HSEsol run on orthorhombic MgP2Sr2 (space group #36) (remark: without LO-TO splitting) finished: highest zone-center phonon = 334 cm⁻¹
r2SCAN+rVV10 run on monoclinic Cs2HgI4 (space group #11) (remark: without LO-TO splitting) finished: highest zone-center phonon = 135 cm⁻¹
r2SCANh run on Ca(N3)2 (space group Fddd) (remark: without LO-TO splitting) finished: highest zone-center phonon = 2217 cm⁻¹
r2SCANh run on Ca2DyTaO6 (space group P21/c) (remark: without LO-TO splitting) finished: highest zone-center phonon = 804 cm⁻¹
r2SCAN0 run on AgSbSiO5 (space group C2/c) (remark: without LO-TO splitting) finished: highest zone-center phonon = 1014 cm⁻¹
r2SCAN meta-GGA run on monoclinic C2KN5O2 (space group #14) (remark: without LO-TO splitting) finished: highest zone-center phonon = 1642 cm⁻¹
r2SCAN+rVV10 run on rhombohedral S2Sb2Te (space group #160) (remark: without LO-TO splitting) finished: highest zone-center phonon = 251 cm⁻¹
r2SCANh run on tetragonal AgTbTe2 (space group #113) (remark: without LO-TO splitting) finished: highest zone-center phonon = 151 cm⁻¹
r2SCANh run on SrIn2S4 (space group Fddd) (remark: without LO-TO splitting) finished: highest zone-center phonon = 369 cm⁻¹
r2SCAN0 run on α-O8V2Zn3 (remark: without LO-TO splitting) finished: highest zone-center phonon = 952 cm⁻¹
r2SCANh run on tetragonal GaInSe4Zn (space group #82) (remark: without LO-TO splitting) finished: highest zone-center phonon = 252 cm⁻¹
r2SCAN+U run on triclinic O32VZr15 (space group #1) (remark: without LO-TO splitting) finished: highest zone-center phonon = 797 cm⁻¹
r2SCAN meta-GGA run on lithium niobite (LiNbO2) (remark: without LO-TO splitting) finished: highest zone-center phonon = 715 cm⁻¹
r2SCANh run on trigonal CuLuTe2 (space group #156) (remark: without LO-TO splitting) finished: highest zone-center phonon = 167 cm⁻¹
r2SCAN+U run on rhombohedral BiFeO3 (space group R3c) (remark: without LO-TO splitting) finished: highest zone-center phonon = 654 cm⁻¹; vs experimental value: highest zone-centre phonon = 598.84 cm⁻¹ (R3c, E mode, highest Raman-active mode)
HSE06 hybrid DFT run on orthorhombic MgNb2O6 (space group #62) (remark: without LO-TO splitting) finished: highest zone-center phonon = 937 cm⁻¹; vs experimental value: MgNb2O6 (Pbcn): highest zone-centre phonon = 906.8 cm⁻¹ (powder, doped, Raman)
r2SCAN meta-GGA run on SrAl4O7 (space group C2/c) (remark: without LO-TO splitting) finished: highest zone-center phonon = 962 cm⁻¹
r2SCAN0 run on orthorhombic B2K3O6Sc (space group #58) (remark: without LO-TO splitting) finished: highest zone-center phonon = 1375 cm⁻¹
r2SCAN0 run on xenotime O4PY (space group #141) (remark: without LO-TO splitting) finished: highest zone-center phonon = 1099 cm⁻¹; vs experimental value: highest zone-centre phonon = 1058 cm⁻¹ (Raman)
r2SCAN meta-GGA run on orthorhombic BeHg2Te3 (space group #44) (remark: without LO-TO splitting) finished: highest zone-center phonon = 431 cm⁻¹
r2SCANh run on trigonal K2O3Te (space group #147) (remark: without LO-TO splitting) finished: highest zone-center phonon = 784 cm⁻¹
r2SCAN meta-GGA run on pyrochlore Bi2Sn2O7 (space group Fd-3m) (remark: without LO-TO splitting) finished: highest zone-center phonon = 714 cm⁻¹
r2SCAN meta-GGA run on Mg2Si (space group Fm-3m) (remark: without LO-TO splitting) finished: highest zone-center phonon = 287 cm⁻¹; vs experimental value: highest zone-centre phonon = 266.9 cm⁻¹ (300 K, infrared-active TO mode)
HSE06 hybrid DFT run on monoclinic O8Ta2Zn3 (space group #15) (remark: without LO-TO splitting) finished: highest zone-center phonon = 834 cm⁻¹